beta-arsenic telluride [R-3m] was studied in rev-vdW-DF2, where its energy of formation equals -0.01 eV per atom. In experiments on As2Te3 (monoclinic, C2/m), the formation enthalpy is -37.7 kJ/mol (298.15 K). Within vdW-DF-cx, PbBi2O4 [C2] is found to have a net moment of 0.00 μB per atom. Within r²SCAN, the (101) surface plane of Ag23InS8Br8 [C2] is found to have a surface energy of 0.20 J/m². Within r2SCAN+rVV10, Ba2ZnSe3 [Pnma] is found to have an elongation of the equilibrium shape of 1.09, a flatness of the equilibrium shape of 1.05, a share of the equilibrium shape on its main form of face of 33 %, a mean surface energy of the equilibrium shape of 0.56 J/m², a formation energy of a 5 nm particle of -1.751 eV per atom and a sphericity of the equilibrium shape of 0.92. Sc2SiSb [Cmcm] was studied in r²SCAN, where its bulk modulus equals 80 GPa. Ga2GeO5 [Pnma] was studied in r²SCAN, where its bulk modulus equals 146 GPa. Within r²SCAN, Hf4Nb2Pt6In4SnSb [C2] is found to have a volume of 18.9 Å³ per atom. LaCoGa [Pnma] was studied in r²SCAN, where its largest atomic moment equals 1.45 μB, its magnetisation equals 0.00 T, its size of the spin polarisation at Fermi level equals 0.00 % and its lead of parallel spins over the best other order equals -53 meV per magnetic atom. BaCuGa [P2_13] was studied in r²SCAN, where its density equals 5.84 g/cm³, its energy above competing phases equals -11 meV/atom, its cohesive energy equals 3.26 eV/atom and its states at Fermi level equals 0.24 per eV per atom. Within GGA-PBEsol, Ti19Ge4N16 [R-3m] is found to have a bulk modulus of 239 GPa. A neutral N vacancy in Zr15WO9N16 [R3] was studied in GGA-PBEsol, where its change of the net moment by a vacancy equals 0.00 μB. The (11-1) surface of Y5Bi2InS12 [C2/c] was studied in r²SCAN, where its ionization potential equals 6.01 eV. Within r²SCAN, Y2O3 [Pbcn] is found to have a volume of 14.1 Å³ per atom. When Y2O3 (Ia-3) is measured, the volume is 14.91 Å³/atom (diffraction). Within HSE06, as a correction to r2SCAN+rVV10, the (110) surface plane of ordered In0.75Al0.25As [P-43m] is found to have an ionisation energy by HSE06 of 5.40 eV and an electron affinity by HSE06 at the most stable face of 4.17 eV. Within r²SCAN, Th2CAs [R-3m] is found to have an energy of formation of -1.01 eV per atom. Within r²SCAN, the (111) surface plane of ScNi [Pm-3m] (non-spin-polarized) is found to have a surface energy of 1.66 J/m².